{"formula": "MnFe2", "sg": "#63", "case": "biaxial ε_∥ = -2.4%, (100) plane", "xc": "MEAM (force field)", "lowest zone-centre optic mode frequency (negative when imaginary) [1/cm]": 93.96}
{"formula": "ScCo2ZnGe2", "sg": "P-3m1", "xc": "PBEsol", "lowest zone-centre optic mode frequency (negative when imaginary) [1/cm]": 135.3, "phonon-limited basal-plane resistivity at room temperature [μΩ-cm]": 17.03, "phonon-limited resistivity along the c axis at room temperature [μΩ-cm]": 33.70, "electron-phonon coupling constant λ": 0.288, "electron MFP at room temperature [nm]": 6.398}
{"formula": "TeSe3O", "sg": "#1", "xc": "MACE-MPA-0 (machine-learned potential)", "bulk elastic modulus [GPa]": 10}
{"formula": "BaNaAuF6", "sg": "#5", "xc": "HSE03", "mean atomic volume [Å^3/atom]": 17.9}
{"formula": "NbTi2AlB", "sg": "#123", "case": "using the HfTi2AlB cell parameters", "xc": "HSEsol", "calculated band gap [eV]": 0.00}
{"formula": "ordered AuSI0.25Br0.75", "sg": "#1", "xc": "r2SCAN+D3(BJ)", "ΔH_f [eV atom⁻¹]": -0.23}
{"formula": "In2Al5P4As3", "sg": "#160", "xc": "AM05", "average electron effective mass [mₑ]": 0.35}
{"formula": "MgHfAg4", "sg": "#65", "xc": "r2SCAN+SOC", "DOS within ~0.2 eV of E_F [states/eV per atom]": 0.382}
{"formula": "Bi2STeCl2", "sg": "P3m1", "xc": "DD-RSH-CAM", "calculated minimum vertical band gap [eV]": 1.890}
{"formula": "HfSiO4", "sg": "I41/amd", "xc": "LDA", "mean atomic volume [Å^3/atom]": 10.5, "expt.": "volume = 10.73 Å³/atom (diffraction)"}
{"formula": "HfNb5N6", "sg": "#187", "xc": "MACE-MPA-0 (machine-learned potential)", "ΔH_f [eV atom⁻¹]": -1.22}
{"formula": "Ga2Si2O7", "sg": "#12", "xc": "LDA", "remark": "doubtful: it includes the strain energy of another functional's geometry", "ΔH_f [eV atom⁻¹]": -2.70}
{"formula": "MgCd3Zn2Se6", "sg": "P3m1", "xc": "PET-OMat-S (machine-learned potential)", "remark": "without LO-TO splitting", "highest-frequency Γ mode without LO–TO splitting [1/cm]": 293}
{"formula": "Fe5As", "sg": "#65", "xc": "r²SCAN", "remark": "doubtful: it relaxed to a cell whose proportions differ from the given one's by over 8%", "mean atomic volume [Å^3/atom]": 12.3}
{"formula": "Zr4AuGaN2", "sg": "#187", "xc": "HSE06", "remark": "without LO-TO splitting", "highest-frequency Γ mode without LO–TO splitting [1/cm]": 517}
{"formula": "Tl2ZrF6", "sg": "#164", "case": "pressurized to 7.5 GPa", "xc": "PBEsol", "remark": "without LO-TO splitting", "highest-frequency Γ mode without LO–TO splitting [1/cm]": 592}
{"formula": "HfOsCoGa", "sg": "#216", "case": "using the HfFeCoGa cell parameters", "xc": "PBEsol", "magnetization M [Bohr magnetons per atom]": 0.00}
{"formula": "cubic BAs", "sg": "F-43m", "case": "-3% uniaxial strain along [001]", "xc": "PET-MAD-S 1.6 (machine-learned potential)", "mean atomic volume [Å^3/atom]": 13.5, "expt.": "unstrained BAs (F-43m): volume = 13.63 Å³/atom (diffraction)"}
{"formula": "MgZr3", "sg": "#69", "xc": "r²SCAN", "mean atomic volume [Å^3/atom]": 22.5}
{"formula": "ordered CuIn0.5Ga0.5TeSe", "sg": "#42", "xc": "SevenNet-l3i5 (machine-learned potential)", "ΔH_f [eV atom⁻¹]": -0.36}
{"formula": "ZnMoS4", "sg": "P2/c", "xc": "SCAN+rVV10", "remark": "doubtful: the cell isn't fully relaxed", "ΔH_f [eV atom⁻¹]": -0.48}
{"formula": "CPb3", "sg": "#156", "xc": "r²SCAN", "DOS within ~0.4 eV of E_F [states/eV per atom]": 0.378}
{"formula": "AlB4N5", "sg": "I-4", "case": "+3% biaxial strain in the (001) plane", "xc": "r²SCAN", "lowest zone-centre optic mode frequency (negative when imaginary) [1/cm]": 452.3, "average lattice thermal conductivity at room temperature [W/(m K)]": 112.9, "κ_L (⊥ c, 300 K) [W/(m K)]": 110.5, "c-axis lattice thermal conductivity at room temperature [W/(m K)]": 117.8, "direction-averaged lattice contribution to the thermal conductivity at room temperature with every element isotopically pure [W/(m K)]": 121.9}
{"formula": "KHg2InSe4", "sg": "#23", "case": "+4.5% shear deformation between [100] and [010]", "xc": "r²SCAN", "energy difference ΔE with respect to the unstrained lattice [meV/atom]": 2.726, "shear stress [GPa]": 0.617}